Relaxed structures from a DFT study of Co on Ge's site in GeSe2 (I-42d)

They can include metastable forms and reference structures, such as a clean host or a free molecule. Learned potentials proposed many of the starting structures, and made any amorphous part.

A periodic cell (CoGe15Se32, charge +3), relaxed in DD-RSH-CAM with forces of up to 0.15 eV/Å left:
48
Lattice="-11.5864 0 0 0 -11.5864 0 -5.7932 -5.7932 9.6418" pbc="T T T"
Ge -5.794 -11.541 0.004
Ge -5.775 -5.798 0.028
Ge -11.61 -5.814 0.06
Se -1.389 -1.589 0.938
Se -10.234 -10.125 1.056
Se -4.351 -10.149 1.24
Se -1.464 -7.336 1.199
Se -7.207 -7.24 1.228
Se -4.33 -4.354 1.215
Se -7.211 -1.467 1.16
Se -10.154 -4.408 1.271
Ge -11.585 -8.754 2.442
Ge -5.769 -8.657 2.44
Ge -11.599 -2.89 2.382
Ge -5.767 -2.89 2.394
Se -10.143 -12.988 3.537
Se -4.306 -13.05 3.592
Se -10.18 -7.278 3.641
Se -4.23 -7.269 3.605
Se -13.036 -4.323 3.627
Se -7.236 -4.295 3.606
Se -13.004 -10.199 3.666
Se -7.219 -10.087 3.65
Ge -8.696 -14.425 4.781
Ge -2.943 -14.505 4.86
Ge -14.429 -8.732 4.877
Ge -8.682 -8.655 4.852
Se -10.106 -10.136 6.032
Se -12.983 -7.248 6.041
Se -7.234 -7.197 6.05
Se -4.357 -4.475 5.993
Se -10.125 -4.3 5.99
Se -13.098 -13.099 6.099
Se -7.264 -13.073 6.1
Se -4.322 -10.132 6.071
Ge -8.681 -5.714 7.23
Ge -14.501 -11.598 7.288
Ge -8.693 -11.57 7.274
Ge -14.462 -5.847 7.26
Se -13.043 -15.927 8.41
Se -13.003 -10.172 8.437
Se -10.11 -7.177 8.435
Se -15.969 -13.033 8.462
Se -10.107 -13.023 8.47
Se -7.195 -10.133 8.46
Se -15.789 -7.276 8.608
Se -7.321 -15.947 8.662
Co -5.767 -5.845 9.561

A periodic cell (CoGe15Se32, charge +3), relaxed in DD-RSH-CAM:
48
Lattice="-11.5864 0 0 0 -11.5864 0 -5.7932 -5.7932 9.6418" pbc="T T T"
Co -11.522 -11.436 0.006
Ge -5.849 -5.832 0.033
Ge -11.612 -5.784 0.078
Se -10.05 -9.66 1.053
Se -1.441 -1.582 1.05
Se -7.218 -7.357 1.205
Se -10.176 -4.311 1.231
Se -4.437 -4.347 1.198
Se -7.275 -1.288 1.207
Se -4.297 -10.241 1.26
Se -1.454 -7.17 1.338
Ge -5.749 -8.747 2.417
Ge -11.683 -2.955 2.449
Ge -5.857 -2.867 2.358
Ge -11.522 -8.499 2.537
Se -4.335 -13.054 3.546
Se -10.266 -13.067 3.64
Se -12.841 -10.106 3.647
Se -7.267 -10.14 3.61
Se -4.302 -7.342 3.632
Se -7.275 -4.309 3.562
Se -9.901 -7.113 3.687
Se -13.121 -4.379 3.654
Ge -14.433 -8.766 4.83
Ge -8.801 -2.956 4.754
Ge -2.984 -2.932 4.832
Ge -8.555 -8.68 4.935
Se -10.2 -4.678 5.74
Se -13.136 -13.066 6.028
Se -10.055 -10.138 6.038
Se -12.95 -7.319 5.962
Se -4.328 -10.14 6.062
Se -7.135 -7.204 6.133
Se -4.324 -4.448 6.074
Se -7.376 -13.292 6.174
Ge -14.309 -5.799 7.166
Ge -8.709 -5.843 7.228
Ge -14.541 -11.648 7.276
Ge -8.705 -11.617 7.288
Se -12.823 -15.898 8.26
Se -16.085 -13.082 8.442
Se -7.181 -10.174 8.403
Se -7.552 -15.829 8.534
Se -10.151 -13.026 8.486
Se -13.122 -10.226 8.5
Se -10.108 -7.287 8.457
Se -15.516 -7.159 8.7
Ge -11.531 -5.78 9.583

A periodic cell (CoGe15Se32, charge +3, net moment 2 μB), relaxed in DD-RSH-CAM with forces of up to 0.11 eV/Å left:
48
Lattice="-11.5864 0 0 0 -11.5864 0 -5.7932 -5.7932 9.6418" pbc="T T T"
Ge -11.543 -5.84 0.146
Ge -5.777 -5.779 0.088
Se -1.606 -1.956 0.835
Se -7.205 -1.461 1.118
Se -4.352 -10.162 1.164
Se -1.343 -7.48 1.172
Se -7.212 -7.265 1.224
Se -4.365 -4.334 1.312
Se -10.174 -10.619 1.405
Se -10.138 -4.436 1.405
Ge -11.492 -8.896 2.45
Ge -5.737 -8.666 2.414
Ge -11.711 -2.963 2.388
Ge -5.784 -2.808 2.439
Se -10.399 -12.902 3.535
Se -10.063 -7.373 3.535
Se -4.228 -7.219 3.527
Se -4.317 -12.972 3.627
Se -7.316 -4.153 3.624
Se -13.028 -10.229 3.669
Se -7.047 -10.11 3.748
Se -13.076 -4.327 3.753
Ge -8.782 -14.272 4.755
Ge -8.6 -8.689 4.835
Ge -14.364 -8.626 4.77
Ge -2.998 -14.458 4.887
Se -12.884 -7.146 5.846
Se -10.253 -4.187 5.859
Se -7.311 -12.936 6.037
Se -7.277 -7.096 5.992
Se -4.387 -4.45 6.011
Se -13.127 -13.007 6.072
Se -10.074 -10.055 6.088
Se -4.256 -9.842 6.225
Ge -14.417 -5.87 7.117
Ge -8.822 -5.638 7.051
Ge -14.465 -11.503 7.317
Ge -8.697 -11.497 7.329
Se -10.194 -7.095 8.302
Se -7.387 -15.894 8.414
Se -15.941 -12.958 8.442
Se -15.656 -7.453 8.355
Se -13.219 -15.937 8.471
Se -10.065 -12.957 8.543
Se -12.969 -10.105 8.495
Se -7.092 -10.107 8.515
Co -5.877 -6.045 9.393
Ge -11.643 -17.3 9.58

A periodic cell (CoGe15Se32, charge +3), relaxed in DD-RSH-CAM:
48
Lattice="-11.5864 0 0 0 -11.5864 0 -5.7932 -5.7932 9.6418" pbc="T T T"
Ge -11.546 -5.847 0.129
Ge -5.793 -5.79 0.075
Se -1.591 -1.993 0.839
Se -4.337 -10.144 1.159
Se -1.345 -7.488 1.152
Se -7.212 -7.274 1.238
Se -7.208 -1.389 1.175
Se -4.378 -4.342 1.295
Se -10.164 -10.607 1.404
Se -10.146 -4.449 1.391
Ge -11.493 -8.888 2.441
Ge -5.72 -8.66 2.422
Ge -11.699 -2.999 2.395
Ge -5.785 -2.796 2.409
Se -10.423 -12.914 3.542
Se -10.06 -7.368 3.537
Se -4.278 -12.99 3.599
Se -4.231 -7.217 3.552
Se -7.311 -4.141 3.605
Se -13.016 -10.225 3.666
Se -7.041 -10.107 3.749
Se -13.131 -4.362 3.732
Ge -8.777 -14.263 4.734
Ge -8.581 -8.679 4.841
Ge -14.378 -8.636 4.757
Ge -3.007 -14.465 4.926
Se -12.903 -7.124 5.842
Se -10.252 -4.172 5.858
Se -7.311 -12.934 6.038
Se -7.282 -7.056 5.985
Se -4.405 -4.451 6.036
Se -13.13 -13.02 6.091
Se -10.07 -10.046 6.075
Se -4.25 -9.848 6.225
Ge -14.428 -5.85 7.143
Ge -8.836 -5.639 7.071
Ge -14.466 -11.511 7.322
Ge -8.71 -11.494 7.323
Se -10.224 -7.106 8.292
Se -7.351 -15.892 8.391
Se -15.955 -12.969 8.422
Se -15.622 -7.463 8.384
Se -13.188 -15.919 8.457
Se -10.062 -12.964 8.543
Se -12.993 -10.124 8.511
Se -7.087 -10.111 8.492
Co -5.867 -6.056 9.419
Ge -11.632 -17.294 9.595

A periodic cell (CoGe15Se32, charge -1, net moment 2 μB), relaxed in DD-RSH-CAM:
48
Lattice="-11.5864 0 0 0 -11.5864 0 -5.7932 -5.7932 9.6418" pbc="T T T"
Ge -5.791 -11.577 0.01
Co -0.036 -11.579 -0.001
Se -1.506 -1.598 1.131
Se -10.099 -10.053 1.162
Se -4.37 -10.147 1.242
Se -7.209 -7.261 1.188
Se -1.407 -7.226 1.221
Se -10.195 -4.365 1.213
Se -4.371 -4.343 1.195
Se -7.206 -1.435 1.235
Ge -11.52 -8.706 2.352
Ge -5.795 -8.688 2.429
Ge -11.668 -2.926 2.384
Ge -5.774 -2.882 2.415
Se -10.156 -13.085 3.525
Se -4.262 -13.079 3.595
Se -13.022 -10.097 3.564
Se -4.334 -7.262 3.611
Se -7.214 -4.295 3.626
Se -7.235 -10.078 3.672
Se -10.188 -7.243 3.665
Se -13.003 -4.369 3.703
Ge -14.444 -8.679 4.795
Ge -8.707 -8.645 4.842
Ge -8.737 -2.896 4.787
Ge -14.465 -2.942 4.862
Se -10.159 -4.384 5.918
Se -13.062 -13.027 6.038
Se -7.303 -13.026 5.974
Se -10.123 -10.138 6.014
Se -4.295 -10.113 6.012
Se -13.037 -7.228 5.992
Se -7.304 -7.225 6.081
Se -4.303 -4.354 6.095
Ge -14.488 -11.577 7.233
Ge -8.696 -11.579 7.211
Ge -14.489 -5.858 7.289
Ge -8.698 -5.691 7.252
Se -13.008 -15.972 8.41
Se -7.337 -15.873 8.44
Se -15.929 -13.012 8.419
Se -7.212 -10.167 8.384
Se -10.156 -7.168 8.407
Se -10.11 -13.004 8.455
Se -13.043 -10.162 8.454
Se -15.824 -7.289 8.506
Ge -11.585 -11.588 9.641
Ge -5.799 -11.598 9.629

A periodic cell (CoGe15Se32, charge +1, net moment 2 μB), relaxed in DD-RSH-CAM with forces of up to 0.11 eV/Å left:
48
Lattice="-11.5864 0 0 0 -11.5864 0 -5.7932 -5.7932 9.6418" pbc="T T T"
Ge -11.593 -5.824 0.049
Ge -5.808 -5.788 0.044
Se -10.092 -10.174 1.141
Se -4.334 -10.18 1.223
Se -7.205 -7.297 1.208
Se -10.217 -4.306 1.221
Se -4.394 -4.317 1.237
Se -1.532 -1.467 1.169
Se -7.226 -1.378 1.23
Se -1.396 -7.279 1.261
Ge -11.487 -8.782 2.346
Ge -5.74 -8.683 2.427
Ge -11.678 -2.9 2.419
Ge -5.831 -2.871 2.429
Se -10.182 -13.017 3.524
Se -12.974 -10.182 3.589
Se -10.121 -7.313 3.611
Se -4.266 -7.262 3.592
Se -7.282 -4.297 3.61
Se -4.406 -13.037 3.68
Se -7.128 -10.115 3.693
Se -13.099 -4.312 3.661
Ge -14.391 -8.696 4.77
Ge -8.637 -8.686 4.813
Ge -8.8 -2.9 4.764
Ge -2.96 -14.472 4.867
Se -12.924 -7.222 5.884
Se -10.27 -4.377 5.855
Se -13.114 -13.004 6.042
Se -10.06 -10.167 5.996
Se -7.279 -7.164 6.037
Se -7.334 -13.198 6.13
Se -4.322 -4.421 6.06
Se -4.28 -9.954 6.153
Ge -14.375 -5.857 7.145
Ge -8.801 -5.711 7.112
Ge -8.694 -11.594 7.273
Ge -14.499 -11.546 7.283
Se -13.012 -15.977 8.398
Se -7.521 -15.809 8.443
Se -7.19 -10.175 8.434
Se -15.931 -13.001 8.456
Se -10.131 -12.993 8.499
Se -13.034 -10.149 8.489
Se -15.67 -7.301 8.492
Se -10.064 -7.188 8.456
Co -5.819 -5.774 9.436
Ge -11.57 -5.788 9.627

A periodic cell (CoGe15Se32, charge +1, net moment 4 μB), relaxed in DD-RSH-CAM with forces of up to 0.10 eV/Å left:
48
Lattice="-11.5864 0 0 0 -11.5864 0 -5.7932 -5.7932 9.6418" pbc="T T T"
Ge -5.81 -5.787 0.015
Ge -11.585 -5.822 0.059
Se -1.561 -1.813 1.043
Se -10.107 -10.144 1.148
Se -4.327 -10.173 1.196
Se -7.209 -7.291 1.174
Se -4.401 -4.325 1.215
Se -7.219 -1.365 1.221
Se -1.404 -7.275 1.253
Se -10.192 -4.36 1.268
Ge -11.485 -8.754 2.365
Ge -5.746 -8.671 2.399
Ge -5.812 -2.857 2.406
Ge -11.672 -2.99 2.488
Se -10.227 -13.014 3.529
Se -4.309 -13.049 3.606
Se -12.981 -10.166 3.575
Se -10.118 -7.271 3.614
Se -4.273 -7.266 3.577
Se -7.267 -4.241 3.629
Se -7.134 -10.084 3.688
Se -13.076 -4.391 3.753
Ge -8.771 -14.406 4.785
Ge -14.405 -8.701 4.764
Ge -8.632 -8.638 4.816
Ge -2.96 -14.515 4.878
Se -12.949 -7.243 5.909
Se -10.216 -4.311 5.897
Se -7.301 -13.032 6.04
Se -10.064 -10.095 6.01
Se -13.136 -13.029 6.056
Se -4.301 -9.987 6.107
Se -7.253 -7.142 6.053
Se -4.356 -4.437 6.07
Ge -8.785 -5.7 7.139
Ge -14.403 -5.872 7.16
Ge -14.514 -11.543 7.268
Ge -8.689 -11.53 7.261
Se -13.05 -15.97 8.393
Se -15.946 -12.998 8.438
Se -10.139 -7.184 8.383
Se -7.47 -15.87 8.511
Se -10.107 -12.966 8.466
Se -13.045 -10.147 8.472
Se -7.162 -10.122 8.454
Se -15.679 -7.315 8.525
Co -5.848 -5.858 9.602
Ge -11.578 -5.77 9.601

A periodic cell (CoGe15Se32, charge -3), relaxed in DD-RSH-CAM:
48
Lattice="-11.5864 0 0 0 -11.5864 0 -5.7932 -5.7932 9.6418" pbc="T T T"
Ge -5.802 -0.067 0.011
Ge -11.558 -5.805 0.087
Co -11.605 -11.722 0.535
Se -1.672 -1.783 0.659
Se -10.203 -9.823 0.932
Se -4.346 -10.204 1.206
Se -7.146 -7.249 1.167
Se -4.292 -4.348 1.167
Se -1.425 -7.176 1.334
Se -7.18 -1.5 1.295
Se -10.258 -4.331 1.358
Ge -11.892 -2.784 2.215
Ge -11.514 -8.663 2.419
Ge -5.764 -8.728 2.382
Ge -5.736 -2.978 2.462
Se -10.684 -12.438 2.617
Se -4.249 -13.105 3.598
Se -7.244 -10.114 3.577
Se -4.347 -7.286 3.595
Se -12.963 -10.098 3.669
Se -7.079 -4.358 3.726
Se -10.168 -7.265 3.784
Se -12.908 -4.24 3.817
Ge -8.787 -14.344 4.61
Ge -14.445 -8.655 4.821
Ge -14.493 -14.509 4.927
Ge -8.661 -8.716 4.87
Se -9.985 -10.348 5.963
Se -4.292 -10.1 6.026
Se -13.126 -7.138 6.035
Se -9.932 -4.458 6.015
Se -7.14 -13.255 6.126
Se -13.075 -13.009 6.101
Se -7.249 -7.395 6.189
Se -4.354 -4.295 6.177
Ge -8.508 -11.753 7.19
Ge -14.464 -11.509 7.28
Ge -14.595 -5.834 7.396
Ge -8.606 -5.79 7.359
Se -10.097 -13.048 8.411
Se -7.196 -10.251 8.433
Se -10.24 -7.259 8.361
Se -13.029 -15.993 8.484
Se -15.81 -12.963 8.543
Se -12.963 -10.122 8.467
Se -7.096 -16.175 8.64
Se -15.973 -7.166 8.636
Ge -11.499 -11.591 9.614

A periodic cell (CoGe15Se32, charge -3, net moment 2 μB), relaxed in DD-RSH-CAM with forces of up to 0.12 eV/Å left:
48
Lattice="-11.5864 0 0 0 -11.5864 0 -5.7932 -5.7932 9.6418" pbc="T T T"
Ge -11.591 -5.758 0.014
Ge -5.789 -11.631 0.093
Se -7.141 -7.285 1.122
Se -4.267 -4.308 1.051
Se -1.562 -1.568 1.137
Se -10.105 -10.064 1.193
Se -1.387 -7.229 1.222
Se -4.356 -10.178 1.304
Se -10.231 -4.338 1.286
Se -7.163 -1.515 1.324
Ge -11.473 -8.686 2.361
Ge -5.764 -8.674 2.442
Ge -5.715 -3.029 2.432
Ge -11.739 -2.836 2.388
Se -7.059 -4.51 3.548
Se -10.237 -13.051 3.556
Se -13.002 -10.069 3.554
Se -4.343 -13.169 3.701
Se -7.221 -10.039 3.683
Se -10.164 -7.203 3.667
Se -4.332 -7.249 3.66
Se -13.011 -4.368 3.701
Ge -14.413 -8.678 4.817
Ge -8.75 -2.982 4.773
Ge -8.704 -8.605 4.851
Ge -14.467 -2.986 4.898
Se -7.26 -12.914 5.907
Se -4.27 -10.182 5.956
Se -10.104 -10.094 6.038
Se -12.993 -7.206 5.969
Se -10.311 -4.437 6.021
Se -13.049 -13.075 6.076
Se -7.346 -7.188 6.119
Se -4.267 -4.391 6.176
Ge -14.472 -11.599 7.232
Ge -8.622 -11.558 7.165
Ge -14.461 -5.931 7.337
Ge -8.777 -5.652 7.284
Se -7.331 -15.875 8.396
Se -15.937 -12.984 8.447
Se -10.079 -12.999 8.365
Se -7.233 -10.129 8.441
Se -13.043 -16.032 8.536
Se -13.032 -10.18 8.455
Se -15.822 -7.33 8.492
Se -10.125 -7.197 8.509
Ge -11.508 -11.593 9.598
Co -5.825 -5.808 9.629

A periodic cell (CoGe15Se32, charge -3, net moment 2 μB), relaxed in DD-RSH-CAM:
48
Lattice="-11.5864 0 0 0 -11.5864 0 -5.7932 -5.7932 9.6418" pbc="T T T"
Ge -11.584 -5.755 0.012
Co -0.03 -0.013 0.015
Ge -5.793 -11.635 0.102
Se -4.27 -4.303 1.041
Se -7.14 -7.288 1.13
Se -1.59 -1.592 1.099
Se -10.102 -10.043 1.2
Se -1.385 -7.213 1.231
Se -4.353 -10.188 1.312
Se -10.233 -4.332 1.289
Se -7.157 -1.535 1.33
Ge -11.476 -8.671 2.375
Ge -5.764 -8.681 2.445
Ge -5.699 -3.038 2.447
Ge -11.758 -2.83 2.379
Se -10.326 -12.988 3.537
Se -13.003 -10.064 3.561
Se -6.973 -4.563 3.587
Se -4.327 -13.162 3.703
Se -7.226 -10.034 3.694
Se -10.159 -7.198 3.684
Se -4.336 -7.245 3.655
Se -13.016 -4.375 3.697
Ge -8.757 -2.974 4.652
Ge -14.417 -8.672 4.811
Ge -8.704 -8.604 4.872
Ge -14.465 -2.991 4.901
Se -7.306 -12.987 5.894
Se -4.264 -10.178 5.952
Se -10.107 -10.109 6.044
Se -12.997 -7.212 5.975
Se -10.244 -4.373 6.004
Se -13.054 -13.069 6.077
Se -7.338 -7.191 6.139
Se -4.267 -4.387 6.188
Ge -14.474 -11.596 7.235
Ge -8.626 -11.586 7.162
Ge -14.462 -5.931 7.342
Ge -8.761 -5.63 7.286
Se -7.324 -15.866 8.416
Se -15.941 -12.988 8.441
Se -10.089 -13.012 8.369
Se -7.229 -10.145 8.419
Se -13.035 -16.034 8.532
Se -13.033 -10.184 8.462
Se -15.822 -7.327 8.496
Se -10.134 -7.181 8.489
Ge -11.51 -11.597 9.601

A periodic cell (CoGe15Se32, net moment 1 μB), relaxed in DD-RSH-CAM with forces of up to 0.10 eV/Å left:
48
Lattice="-11.5864 0 0 0 -11.5864 0 -5.7932 -5.7932 9.6418" pbc="T T T"
Ge -5.774 -11.572 0.015
Ge -11.594 -5.811 0.031
Ge -5.801 -5.794 0.06
Se -10.09 -10.15 1.131
Se -1.516 -1.444 1.099
Se -7.209 -7.286 1.238
Se -1.397 -7.289 1.23
Se -10.224 -4.32 1.226
Se -4.378 -4.328 1.246
Se -7.208 -1.418 1.223
Se -4.351 -10.164 1.261
Ge -11.519 -8.79 2.348
Ge -11.695 -2.816 2.331
Ge -5.805 -2.873 2.443
Ge -5.761 -8.696 2.461
Se -10.151 -13.027 3.511
Se -13.016 -10.156 3.584
Se -10.126 -7.336 3.599
Se -4.3 -7.264 3.633
Se -13.055 -4.266 3.621
Se -7.261 -4.308 3.612
Se -4.394 -13.035 3.69
Se -7.17 -10.128 3.704
Ge -8.802 -2.92 4.749
Ge -2.921 -14.467 4.845
Ge -14.386 -8.673 4.798
Ge -8.671 -8.71 4.839
Se -10.261 -4.408 5.84
Se -12.924 -7.185 5.898
Se -13.087 -13.009 6.048
Se -10.095 -10.184 6.024
Se -7.306 -7.198 6.042
Se -7.353 -13.208 6.117
Se -4.26 -10.005 6.118
Se -4.284 -4.382 6.064
Ge -8.787 -5.71 7.135
Ge -14.368 -5.827 7.183
Ge -14.484 -11.561 7.28
Ge -8.703 -11.62 7.271
Se -12.993 -15.948 8.431
Se -7.474 -15.841 8.411
Se -15.933 -13.005 8.447
Se -7.229 -10.19 8.428
Se -10.143 -13.012 8.508
Se -13.032 -10.161 8.502
Se -15.684 -7.252 8.473
Se -10.089 -7.178 8.459
Co -5.819 -5.77 9.428

A periodic cell (CoGe15Se32, net moment 5 μB), relaxed in DD-RSH-CAM with forces of up to 0.11 eV/Å left:
48
Lattice="-11.5864 0 0 0 -11.5864 0 -5.7932 -5.7932 9.6418" pbc="T T T"
Ge -11.592 -5.8 0.016
Se -4.368 -10.16 1.219
Se -10.078 -9.967 1.157
Se -7.218 -7.257 1.181
Se -1.404 -7.277 1.21
Se -10.202 -4.329 1.218
Se -4.382 -4.349 1.2
Se -1.53 -1.58 1.175
Se -7.204 -1.45 1.182
Ge -5.79 -8.684 2.399
Ge -11.483 -8.644 2.437
Ge -11.686 -2.962 2.447
Ge -5.794 -2.886 2.403
Se -10.216 -13.04 3.537
Se -4.326 -13.095 3.637
Se -12.951 -10.13 3.562
Se -7.265 -10.061 3.632
Se -4.309 -7.296 3.595
Se -7.267 -4.278 3.608
Se -10.155 -7.175 3.721
Se -13.05 -4.403 3.713
Ge -8.743 -14.431 4.776
Ge -14.442 -8.739 4.784
Ge -8.676 -8.606 4.859
Ge -2.934 -2.964 4.879
Se -13.027 -7.271 5.944
Se -10.154 -4.329 5.937
Se -7.306 -12.994 5.983
Se -4.297 -10.195 5.951
Se -10.108 -10.088 6.028
Se -13.077 -13.092 6.055
Se -7.246 -7.188 6.085
Se -4.33 -4.425 6.083
Ge -14.49 -11.608 7.221
Ge -8.703 -11.541 7.231
Ge -8.67 -5.659 7.213
Ge -14.491 -5.933 7.255
Se -12.995 -16.018 8.345
Se -15.966 -13.02 8.422
Se -10.115 -12.982 8.445
Se -13.072 -10.173 8.443
Se -7.196 -10.139 8.422
Se -10.044 -7.157 8.44
Se -7.337 -15.828 8.497
Se -15.834 -7.32 8.481
Ge -11.602 -11.581 9.634
Co -17.354 -5.793 9.638
Ge -11.575 -5.796 9.619

A periodic cell (CoGe15Se32, net moment 1 μB), relaxed in DD-RSH-CAM:
48
Lattice="-11.5864 0 0 0 -11.5864 0 -5.7932 -5.7932 9.6418" pbc="T T T"
Co -11.611 -11.627 0.239
Se -7.206 -7.258 1.13
Se -4.374 -10.147 1.19
Se -10.091 -10.02 1.23
Se -1.424 -7.298 1.153
Se -10.212 -4.377 1.231
Se -4.376 -4.351 1.151
Se -1.56 -1.721 1.2
Se -7.203 -1.431 1.2
Ge -11.502 -8.651 2.417
Ge -5.776 -8.649 2.383
Ge -5.76 -2.877 2.366
Ge -11.672 -3.016 2.498
Se -4.151 -13.111 3.494
Se -10.195 -13.084 3.558
Se -12.992 -10.083 3.587
Se -7.226 -10.017 3.638
Se -4.306 -7.255 3.581
Se -7.19 -4.257 3.631
Se -10.197 -7.155 3.701
Se -12.993 -4.467 3.804
Ge -8.688 -14.424 4.797
Ge -2.9 -8.717 4.8
Ge -8.69 -8.574 4.82
Ge -14.483 -2.995 4.889
Se -4.341 -10.201 5.944
Se -13.073 -13.077 6.04
Se -7.255 -12.954 5.953
Se -10.097 -10.074 5.991
Se -13.109 -7.271 6.037
Se -10.104 -4.292 5.997
Se -7.244 -7.186 6.072
Se -4.382 -4.387 6.084
Ge -14.498 -11.59 7.202
Ge -8.675 -11.517 7.188
Ge -8.669 -5.695 7.235
Ge -14.578 -5.901 7.3
Se -13.082 -15.999 8.389
Se -15.924 -13.013 8.426
Se -10.1 -12.966 8.384
Se -13.053 -10.155 8.4
Se -7.181 -10.132 8.39
Se -10.099 -7.154 8.424
Se -7.221 -15.899 8.48
Se -15.995 -7.293 8.477
Ge -11.595 -11.579 9.585
Ge -5.808 -11.607 9.624
Ge -11.604 -5.773 9.609

A periodic cell (CoGe15Se32, charge -5), relaxed in DD-RSH-CAM:
48
Lattice="-11.5864 0 0 0 -11.5864 0 -5.7932 -5.7932 9.6418" pbc="T T T"
Ge -11.546 -5.748 0.194
Co -11.639 -11.719 0.576
Se -1.694 -1.796 0.706
Se -10.255 -9.798 0.933
Se -7.1 -7.216 0.938
Se -4.284 -4.444 0.979
Se -4.389 -10.229 1.21
Se -7.11 -1.545 1.324
Se -1.384 -7.087 1.524
Se -10.274 -4.277 1.516
Ge -5.872 -8.662 2.233
Ge -5.601 -3.121 2.34
Ge -11.937 -2.751 2.315
Ge -11.509 -8.662 2.492
Se -10.725 -12.396 2.675
Se -7.253 -10.12 3.521
Se -4.386 -7.275 3.461
Se -4.226 -13.148 3.566
Se -13.006 -10.084 3.696
Se -6.981 -4.429 3.661
Se -10.15 -7.355 3.918
Se -12.907 -4.149 3.99
Ge -8.66 -2.799 4.497
Ge -2.994 -8.657 4.767
Ge -8.641 -8.847 4.951
Ge -14.488 -14.381 5.062
Se -6.975 -13.137 5.832
Se -4.444 -10.182 5.808
Se -9.82 -4.477 5.944
Se -13.275 -7.112 5.977
Se -9.937 -10.458 6.12
Se -7.216 -7.473 6.225
Se -13.125 -12.849 6.283
Se -4.379 -4.187 6.293
Ge -8.366 -11.949 7.241
Ge -8.578 -5.832 7.339
Ge -14.607 -11.275 7.373
Ge -14.655 -5.814 7.425
Se -10.24 -7.29 8.31
Se -7.125 -10.289 8.412
Se -13.018 -16.025 8.473
Se -15.907 -12.886 8.546
Se -7.084 -16.215 8.643
Se -9.525 -13.361 8.613
Se -13.53 -9.776 8.669
Se -15.996 -7.142 8.726
Ge -11.457 -11.621 8.997
Ge -11.585 -5.904 9.634

A periodic cell (CoGe15Se32, charge -5, net moment 2 μB), relaxed in DD-RSH-CAM:
48
Lattice="-11.5864 0 0 0 -11.5864 0 -5.7932 -5.7932 9.6418" pbc="T T T"
Ge -5.803 -0.104 0.038
Ge -11.551 -5.745 0.166
Co -11.616 -11.761 0.484
Se -1.842 -1.912 0.783
Se -10.113 -9.695 0.976
Se -7.164 -7.277 1.048
Se -4.273 -4.384 0.982
Se -4.403 -10.228 1.272
Se -7.137 -1.556 1.352
Se -1.384 -7.111 1.461
Se -10.29 -4.258 1.467
Ge -5.867 -8.697 2.343
Ge -11.952 -2.698 2.317
Ge -5.61 -3.089 2.389
Ge -11.464 -8.649 2.457
Se -10.736 -12.423 2.863
Se -4.369 -7.282 3.5
Se -4.259 -13.15 3.645
Se -12.967 -10.109 3.638
Se -7.265 -10.113 3.635
Se -6.878 -4.499 3.699
Se -10.185 -7.288 3.924
Se -12.906 -4.202 3.935
Ge -8.663 -2.879 4.372
Ge -2.898 -8.663 4.737
Ge -14.479 -14.466 5.026
Ge -8.67 -8.748 4.97
Se -7.084 -13.167 5.835
Se -4.38 -10.124 5.85
Se -13.147 -7.122 5.906
Se -9.909 -4.425 5.871
Se -9.966 -10.361 6.135
Se -13.122 -12.909 6.217
Se -7.258 -7.375 6.245
Se -4.332 -4.255 6.291
Ge -8.439 -11.899 7.19
Ge -14.576 -11.366 7.302
Ge -8.614 -5.683 7.321
Ge -14.573 -5.895 7.364
Se -10.224 -7.202 8.318
Se -7.165 -10.301 8.393
Se -13.04 -16.055 8.498
Se -9.758 -13.279 8.514
Se -13.291 -9.906 8.541
Se -7.182 -16.035 8.593
Se -15.869 -12.894 8.55
Se -15.873 -7.29 8.571
Ge -11.515 -11.625 9.301

A periodic cell (CoGe15Se32, charge -4, net moment 3 μB), relaxed in DD-RSH-CAM:
48
Lattice="-11.5864 0 0 0 -11.5864 0 -5.7932 -5.7932 9.6418" pbc="T T T"
Ge -5.802 -0.079 0.043
Ge -11.562 -5.773 0.111
Co -11.625 -11.797 0.425
Se -1.91 -1.91 0.8
Se -10.077 -9.727 0.955
Se -7.178 -7.295 1.135
Se -4.246 -4.3 1.057
Se -4.355 -10.211 1.245
Se -7.162 -1.523 1.345
Se -1.412 -7.165 1.352
Se -10.311 -4.262 1.377
Ge -11.974 -2.716 2.276
Ge -11.452 -8.652 2.388
Ge -5.792 -8.734 2.394
Ge -5.664 -3.003 2.456
Se -10.744 -12.434 2.777
Se -12.936 -10.109 3.601
Se -7.25 -10.096 3.643
Se -4.353 -7.29 3.578
Se -4.284 -13.126 3.708
Se -6.923 -4.453 3.721
Se -10.185 -7.25 3.835
Se -12.919 -4.248 3.871
Ge -8.731 -2.844 4.438
Ge -14.405 -8.667 4.758
Ge -8.668 -8.679 4.913
Ge -14.492 -14.533 4.991
Se -13.075 -7.136 5.939
Se -9.966 -4.413 5.922
Se -7.185 -13.225 6.013
Se -10.008 -10.283 6.031
Se -4.268 -10.105 5.962
Se -13.072 -13.02 6.148
Se -7.262 -7.333 6.21
Se -4.336 -4.322 6.258
Ge -8.529 -11.767 7.165
Ge -14.472 -11.493 7.274
Ge -8.632 -5.683 7.327
Ge -14.548 -5.915 7.368
Se -10.241 -7.199 8.328
Se -10.099 -13.056 8.418
Se -7.196 -10.269 8.396
Se -13.037 -16.039 8.493
Se -12.978 -10.121 8.485
Se -7.186 -16.038 8.588
Se -15.812 -12.928 8.559
Se -15.825 -7.331 8.579
Ge -11.509 -11.601 9.632
